Calculated properties

1. PuSb (Fm-3m): DFT (LDA) total magnetic moment per atom 2.50 μB/atom [measured: net moment = 0.335 μB/atom (by magnetisation measurements)]
2. monoclinic Cr-Pd compound Cr3Pd7 (#12), (1 0 0) surface, 13.5 Å film: DFT-PBEsol (remark: not the ground state) total magnetic moment per atom 0.93 μB/atom
3. V11Pt (Immm), (001) surface, 12.4 Å film: r2SCAN+SOC work function φ 4.79 eV
4. MgCdHg3Te5 (Imm2), (010) surface, 9.2 Å film: hybrid DFT (HSE06) calculated VBM–CBM gap 1.64 eV
5. Sr2CaPbS4 (P2/m), Al substituting for Pb, 25% Al: DFT (r2SCAN) length of lattice vector a 7.221 Å, lattice parameter b 4.168 Å, c 7.260 Å, mean dopant-site bond length (CN = 6) 2.773 Å, per-atom volume change ΔV/V_0 -2.218 %
6. rhombohedral Co-Pd-Ni compound Co4Pd2Ni (#160), (11-20) surface, 6.4 Å film: DFT (r2SCAN) surface formation energy 1.88 J m⁻²
7. rhombohedral indium telluride (In3Te4) (#166), aluminum incorporated on the indium sublattice (site 1 of 2), 1 in 12: HSE06+D3(BJ) (remark: doubtful) density of states N(E) averaged over approximately E_F ± 0.4 eV 0.198 states/eV per atom
8. rhombohedral cadmium metastannate (CdSnO3) (#161), (11-20) surface, 8.3 Å film: DFT-PBEsol electron affinity (EA) 5.80 eV
9. rhombohedral nickel gold antimonide (Ni3AuSb8) (#148): DFT (r2SCAN) length of lattice vector a 9.034 Å, c 11.01 Å
10. ZnIn2SnSb4 (I-42m): PET-MAD-S 1.6 (machine-learned potential) C44 29.49 GPa, Poisson's ratio (Hill) 0.282, polycrystalline longitudinal elastic wave velocity v_l 3.567 km/s, transverse elastic wave velocity in the polycrystal 1.965 km/s, Debye temperature from elastic wave velocities 202.9 K
11. Cs2AgFeCl6 (Fm-3m), (110) surface, 7.1 Å film: DFT (r2SCAN) (remark: not the ground state) total magnetic moment per atom 0.50 μB/atom
12. In7AlAs5Sb3 (Pm), P substituting for Sb (site 1 of 3), 1 in 6: r2SCAN+rVV10 energy of substitution -0.19 eV